DFT results

| formula | symmetry | system | theory | remark | result | experimental value |
|---|---|---|---|---|---|---|
| hexagonal WAl$_5$ | P6$_3$22 | (10-11) face, outer planes as cut: W/Al/Al/Al at depths of 0.0/0.3/0.6/1.0 Å | optB88-vdW//rev-vdW-DF2 | not checked against measurements | work function Φ 4.36 eV | - |
| Ni2Al3 | P-3m1 | (0001) surface, outer planes as cut: Al/Ni/Al/Ni at depths of 0.0/1.0/1.7/2.4 Å, axes: 4.0 × 4.0 × 4.9 Å | r2SCAN+rVV10//rev-vdW-DF2 | not checked against measurements | work function Φ 4.42 eV | - |
| IrSi | Pnma | (001) surface, outer planes as cut: Ir/Ir/Si/Si at depths of 0.0/0.6/1.4/2.3 Å, axes: 5.6 × 3.3 × 6.3 Å | RPBE//rev-vdW-DF2 | not checked against measurements | work function Φ 4.65 eV | IrSi (Pnma): work function = 5.08 eV (photoemission in UHV) |
| tetragonal MoSi$_2$ | I4/mmm | (001) face, outer planes as cut: Mo/Si/Si/Mo at depths of 0.0/1.3/2.6/3.9 Å, axes: 3.2 × 3.2 × 7.9 Å | r2SCAN+rVV10//rev-vdW-DF2 | not checked against measurements | work function Φ 3.89 eV | MoSi2 (I4/mmm): work function = 4.5 eV |
| orthorhombic Rh$_2$Si | Pnma | (010) face, axes: 5.5 × 3.9 × 7.4 Å | rev-vdW-DF2 | not checked against measurements | work function Φ 5.07 eV | - |
| Ru(0001) with Mo in a quarter of its top layer | - | - | PBEsol | the added element's arrangement is assumed | work function Φ 5.12 eV | - |
| CoSi$_2$ | - | (113) face, unreconstructed fluorite lattice, miscut from (111), terraces capped by a whole Si-Co-Si triple layer, second most favourable edge in PBEsol with chemical potentials halfway between their limits, 5-coordinate Si as the most undercoordinated atom, bulk stoichiometry preserved | LDA on rescaled PBEsol geometries | not checked against measurements | work function Φ 5.14 eV | - |
| TiN | Fm-3m | (301) surface, unreconstructed, vicinal to (100) | r2SCAN+rVV10 on rescaled PBEsol geometries | not checked against measurements | work function Φ 2.93 eV | TiN (Fm-3m): work function = 3.75 eV |
| orthorhombic ZrSi$_2$ | Cmcm | (130) face, outer planes as cut: Zr/Si/Si/Zr at depths of 0.0/0.1/1.0/1.1 Å, axes: 3.7 × 14.8 × 3.7 Å | optB88-vdW//rev-vdW-DF2 | not checked against measurements | work function Φ 3.59 eV | ZrSi2 (Cmcm): work function = 3.95 eV |
| bare Co(0001) slab | - | - | PBEsol on r2SCAN+rVV10 geometries | - | work function Φ 5.10 eV | - |
| orthorhombic TiSi | Pnma | (110) face, outer planes as cut: Ti/Si/Si/Ti at depths of 0.0/0.4/0.7/1.1 Å, axes: 6.5 × 3.6 × 5.0 Å | RPBE//rev-vdW-DF2 | not checked against measurements | work function Φ 3.94 eV | - |
| orthorhombic HfSi | Pnma | (010) face, axes: 6.9 × 3.8 × 5.2 Å | rev-vdW-DF2 | not checked against measurements | work function Φ 3.88 eV | - |
| orthorhombic Ni$_2$Si | Pnma | (101) face, outer planes as cut: Ni/Ni/Si/Ni at depths of 0.0/0.9/1.1/1.4 Å, axes: 5.0 × 3.7 × 7.0 Å | r2SCAN+rVV10//rev-vdW-DF2 | not checked against measurements | work function Φ 4.71 eV | Ni2Si (Pnma): work function = 4.94 eV |
| tetragonal ZrAl$_3$ | I4/mmm | (103) face, outer planes as cut: Zr/Al/Zr/Al at depths of 0.0/0.5/0.9/1.3 Å, axes: 4.0 × 4.0 × 17.3 Å | r2SCAN+rVV10//rev-vdW-DF2 | not checked against measurements | work function Φ 3.42 eV | ZrAl3 (phase not stated): work function = 3.31 eV (1400 K, approximate) |
| cubic Rh | Fm-3m | (501) face, unreconstructed (100) vicinal | LDA on rescaled PBEsol geometries | not checked against measurements | work function Φ 5.25 eV | Rh (Fm-3m): work function = 4.65 eV |
| W(110) under 1.5% of biaxial tension | - | - | RPBE | - | work function Φ 4.61 eV | - |
| Ir(111) with W on 1/4 of the lattice sites of the first layer | - | - | PBEsol | the added element's arrangement is assumed | work function Φ 5.51 eV | - |
| hexagonal TaSi$_2$ | P6$_4$22 | (10-10) face, outer planes as cut: Si2/Si/Ta2/Si at depths of 0.0/0.7/1.4/2.2 Å | RPBE//rev-vdW-DF2 | not checked against measurements | work function Φ 4.38 eV | TaSi2 (P6222): work function = 4.71 eV (298 K) |
| Cu | Fm-3m | cleavage through a sheet of Bi on Cu sites in the (111) plane, 4.52 Bi per nm² or 1 per 4 primitive cells of the plane, neutral cell, cut between atomic planes 2.06 Å apart, with Bi on the relaxed surface after cleaving | r²SCAN | - | work function Φ (of the face with Bi) 4.11 eV | - |
| (100) face of molybdenum | - | - | PBEsol | - | work function Φ 4.10 eV | - |
| hexagonal Ti$_5$Si$_3$ | P6$_3$/mcm | (10-11) face, outer planes as cut: Si/Ti/TiSi/Ti at depths of 0.0/0.1/0.4/0.8 Å | optB88-vdW//rev-vdW-DF2 | not checked against measurements | work function Φ 3.98 eV | Ti5Si3 (P63/mcm): work function = 3.71 eV |
| orthorhombic NiSi | Pnma | (011) face, outer planes as cut: Ni2/Ni2/Si2/Si2 at depths of 0.0/0.4/1.1/2.1 Å, axes: 5.2 × 3.4 × 5.6 Å | RPBE//rev-vdW-DF2 | not checked against measurements | work function Φ 4.37 eV | NiSi (Pnma): work function = 4.82 eV |
| cubic RuAl | Pm-3m | (111) face, outer planes as cut: Ru/Al/Ru/Al at depths of 0.0/0.9/1.7/2.6 Å | optB88-vdW//rev-vdW-DF2 | not checked against measurements | work function Φ 4.83 eV | - |
| tetragonal Al$_3$Ti | I4/mmm | (211) face, outer planes as cut: Ti/Al/Al/Al at depths of 0.0/0.4/0.8/1.3 Å, axes: 3.8 × 3.8 × 8.6 Å | RPBE//rev-vdW-DF2 | not checked against measurements | work function Φ 3.51 eV | - |
| NbAl3 | I4/mmm | (101) surface, outer planes as cut: Nb/Al/Al/Al at depths of 0.0/0.9/1.8/2.6 Å, axes: 3.8 × 3.8 × 8.6 Å | RPBE//rev-vdW-DF2 | not checked against measurements | work function Φ 3.12 eV | - |
| cubic Ta | Im-3m | (310) face, unreconstructed (110) vicinal | PBEsol | not checked against measurements | work function Φ 3.92 eV | Ta (Im-3m): work function = 4.19 eV (thermionic emitter) |
| cubic PdAl | P2$_1$3 | (201) face, outer planes as cut: Al/Al/Pd/Pd at depths of 0.0/0.3/0.5/0.7 Å | r2SCAN+rVV10//rev-vdW-DF2 | not checked against measurements | work function Φ 4.50 eV | - |
| NiSi$_2$ | - | (331) face, fluorite structure, unreconstructed, terrace ending in a whole Si-Ni-Si layer, vicinal to (111), third lowest-energy edge termination in PBEsol at midway chemical potentials, whose least coordinated atom is Si with 4 neighbours, with 1 more Si atom per period than the crystal and its terraces would have | LDA on rescaled PBEsol geometries | not checked against measurements | work function Φ 5.08 eV | - |
| cubic NiAl | Pm-3m | (6 -1 1) free surface, unreconstructed, vicinal to Al-ended (100), lowest-energy edge termination in PBEsol at midway chemical potentials, whose least coordinated atom is Al with 7 neighbours, with 1 fewer Al atom per period than the crystal and its terraces would have | RPBE on rescaled PBEsol geometries | not checked against measurements | work function Φ 4.04 eV | - |
| Al$_3$Sc | - | (221) face, L12 structure, unreconstructed, vicinal to (111), second lowest-energy edge termination in PBEsol at midway chemical potentials, whose least coordinated atom is Al with 7 neighbours, with 0.33 fewer Sc atoms per period than the crystal and its terraces would have | RPBE on rescaled PBEsol geometries | not checked against measurements | work function Φ 4.03 eV | - |
| orthorhombic TiSi$_2$ | Fddd | (010) face, outer planes as cut: Si/Ti/Si/Si at depths of 0.0/0.7/1.4/2.1 Å, axes: 4.8 × 8.3 × 8.5 Å | optB88-vdW//rev-vdW-DF2 | not checked against measurements | work function Φ 4.71 eV | TiSi2 (Fddd): work function = 3.95 eV |
| hexagonal VSi$_2$ | P6$_2$22 | (10-11) face, outer planes as cut: V/VSi/Si/Si2 at depths of 0.0/0.6/1.1/1.7 Å | rev-vdW-DF2 | not checked against measurements | work function Φ 3.97 eV | VSi2 (P6222): work function = 3.2 eV (298 K) |